{"compound": "L12-ordered Fe₃Pt", "method": "revPBE", "atomic volume [Å3/atom]": 13.3, "lab value": "volume 14.49 Å³/atom (diffraction)"}